DFT results

Within SevenNet-l3i5 (machine-learned potential), K2NaCl3 (space group P3m1) (P3m1 order with 33% unlike pairs) is found to have an atomic volume of 29.1 Å^3/atom.
LuGaO3 (space group I4/mcm) was studied in HSE06@PBE, where its calculated bandgap equals 5.31 eV.
AgSbTi2O6 (space group R3, #146) (-2.25% biaxial strain in the (0001) plane, other dimensions held) was studied in LDA+U (remark: doubtful: it relaxed to a cell whose proportions differ from the given one's by over 8%), where its direction-averaged hole mass mh (harmonic mean) equals 2.397 mₑ, its strain-induced change in total energy equals 15.07 meV atom⁻¹ and its mean biaxial stress (tension positive) equals -9.121 GPa.
Measurements on unstrained TiO2 (phase not stated) find a refractive index of 2.6 (at 1060 nm, 298 K). Measurements on unstrained TiO2 (rutile, P42/mnm) find an electronic permittivity of 7.33 (low temperature). Within PBE, columbite TiO2 (-1.5% biaxial strain in the (010) plane) is found to have a lowest zone-center optical phonon frequency (negative if imaginary) of 145.0 cm^-1, a ⟨ε∞⟩ of 7.328 and a n∞ (orientational average) of 2.707.
Within LDA+SOC, H2S (space group P42nm) is found to have a calculated bandgap of 4.19 eV.
In the lab, MnPS3 (monoclinic layered, C2/m) shows a = 6.077, b = 10.55, c = 6.805 Å (powder XRD, on the paper's own axes). Within rev-vdW-DF2, MnPS3 (space group C2/m, #12) (+1.6% biaxial strain in the (001) plane) is found to have a lattice constant a of 6.089 angstrom, a unit-cell edge length b of 10.56 angstrom, a unit-cell edge length c of 6.667 angstrom, a crystal density of 2.958 g/cc, an average nearest-neighbour interatomic distance of 2.160 angstrom and a minimum first-shell coordination distance d_min of P of 2.052 angstrom.
CoNi2Cu2 (space group R3m, #160) (-0.5% biaxial strain in the (0001) plane) was studied in PBE, where its average DOS within approximately ±0.2 eV of the Fermi level equals 0.969 states/eV per atom, its spin polarization near the Fermi level equals -61.43 %, its highest spin magnetic moment among all atomic sites equals 1.649 Bohr magnetons, its strain-induced change in total energy equals 0.658 meV atom⁻¹ and its mean biaxial stress (tension positive) equals -1.928 GPa.
Within PBE, ordered Sc0.25Ga0.25Al0.5N (space group P-42m, #111) (+0.8% biaxial strain in the (001) plane) is found to have a strain-induced change in total energy of 0.868 meV atom⁻¹ and a mean biaxial stress (tension positive) of 1.529 GPa.
PdReS2Se2 (space group P3m1) was studied in r2SCAN, where its net spin moment equals 0.22 Bohr magnetons per atom.
Ti8CN3 (space group C222) was studied in LDA, where its calculated bandgap equals 0.00 eV.
NaHF2 (space group R-3m) was studied in PBEsol, where its calculated bandgap equals 6.90 eV.
Within PET-MAD-S 1.6 (machine-learned potential), Li4AuF5 (space group R-3m, #166) is found to have an atomic volume of 9.3 Å^3/atom.
LiHgB2C2 (space group P-3m1) was studied in MACE-MPA-0 (machine-learned potential) (remark: doubtful: it relaxed to a cell whose proportions differ from the given one's by over 8%), where its formation energy equals 0.01 eV atom⁻¹.
Within PBEsol, ordered MgS0.5Te0.5 (space group R3m, #160) is found to have an elastic stiffness constant C33 of 75.81 GPa, an elastic stiffness constant C44 of 11.43 GPa, a VRH Poisson's ratio of 0.353, a vL (polycrystal) of 4.490 km s⁻¹, a transverse sound velocity vt of the polycrystalline aggregate of 2.141 km s⁻¹ and a θD^el of 237.4 K.
MoReS3Se (space group P3m1, #156) (-1.5% biaxial strain in the (0001) plane) was studied in PBE+D3(BJ), where its atomic volume equals 17.2 Å^3/atom.
Measurements on Ru (P63/mmc) find a volume of 13.57 Å³/atom (diffraction). Within PBE, Ru (space group Fm-3m) is found to have an atomic volume of 13.8 Å^3/atom.
ordered In0.375Ga0.625N (space group Pm, #6) was studied in MACE-MPA-0 (machine-learned potential), where its G_VRH equals 71.69 GPa, its isotropic Young's modulus in the Voigt–Reuss–Hill (VRH) scheme equals 181.1 GPa, its VRH Poisson's ratio equals 0.263, its empirical Vickers hardness estimate equals 10.82 GPa, its vL (polycrystal) equals 5.921 km s⁻¹ and its transverse sound velocity vt of the polycrystalline aggregate equals 3.359 km s⁻¹.
pyrochlore Bi2Sn2O7 (+1.5% biaxial strain in the (001) plane) was studied in PBEsol, where its electron effective mass equals 0.39 mₑ.
Within r2SCAN, Mn2BiBr (space group P3m1, #156) (on the lattice of Mn2BiCl) is found to have a calculated lowest direct band-gap energy E_dir of 0.587 eV.
Zr2SeTe3 (space group P3m1) (+3% shear strain between [11-20] and [0001]) was studied in PBE+D3(BJ), where its average nearest-neighbour interatomic distance equals 2.814 angstrom, its minimum first-shell coordination distance d_min of Zr equals 2.680 angstrom and its longest Zr–neighbour distance in the first coordination sphere equals 2.911 angstrom.
Sr2TiRuO6 (space group P4/mmm) was studied in PBEsol, where its net spin moment equals 0.05 Bohr magnetons per atom.
Within PBEsol, La2PdNiGa4 (space group Amm2) (+0.5% uniaxial strain along [010]) is found to have an average DOS within approximately ±0.2 eV of the Fermi level of 0.670 states/eV per atom, a strain-induced change in total energy of 0.183 meV atom⁻¹ and a σ_uniaxial (tensile > 0) of 0.642 GPa.
Within PBEsol, YCrO3 (space group Pm-3m, #221) (on the lattice of YTiO3) is found to have an average nearest-neighbour interatomic distance of 2.080 angstrom and an average distance from the Cr site to its 6 nearest neighbors of 1.921 angstrom.
Within PET-MAD-S 1.6 (machine-learned potential), AgInSn (space group Cm) (-2% biaxial strain in the (010) plane) (remark: doubtful) is found to have an atomic volume of 22.4 Å^3/atom.